Calculated properties

At the vdW-DF-C09 level, Sn₂Ge₃ (space group C2/m) (remark: doubtful) shows a D(E) averaged from about 0.2 eV below to about 0.2 eV above E_F of 0.063 states/eV per atom. At the GGA-PBE level, the Zn_Ga defect (next to 2 As and 2 P) in Al₂Ga₂As₃P (space group Pm) (1 of 8 replaced) (remark: doubtful: it includes the strain energy of another functional's geometry) shows a substitutional energy of 0.76 eV. According to r²SCAN, the Si_Bi defect in monoclinic bismuth orthovanadate (1 of 4 replaced) has an a of 7.083 Å, a unit-cell edge length b of 11.38 Å, a unit-cell parameter c of 4.876 Å, an average of the 8 shortest interatomic distances from the doping site of 2.129 Å and a change in average atomic volume of -7.817 %. According to HSEsol, VTaO₅(010) (space group P2₁/m) (film thickness 5.6 Å) has a valence band maximum below the vacuum level of 8.01 eV. At the vdW-DF-C09 level, a two-dimensional crystal of 1T-cobalt ditelluride (3-layer) shows a D(E) averaged from about 0.2 eV below to about 0.2 eV above E_F of 0.629 states/eV per atom. At the GGA-PBEsol level, sodium nitride(112̄0) (space group P6/mmm) (film thickness 4.4 Å) shows a D(E) averaged from about 0.2 eV below to about 0.2 eV above E_F of 0.329 states/eV per atom. According to r²SCAN, the (001) facet of clinocervantite (antimony(III,V) oxide) (film thickness 6.5 Å) (remark: doubtful: it includes the strain energy of another functional's geometry) has a γ_surf of 1.41 J/m^2. At the HSE03 level, a sheet of alpha-GeSe (space group Pnma) (2 layers) shows a valence band maximum below the vacuum level of 4.76 eV. As measured, GeSe (orthorhombic (GeS-type, Pnma)) has an ionisation energy of 5.47 eV (photoemission).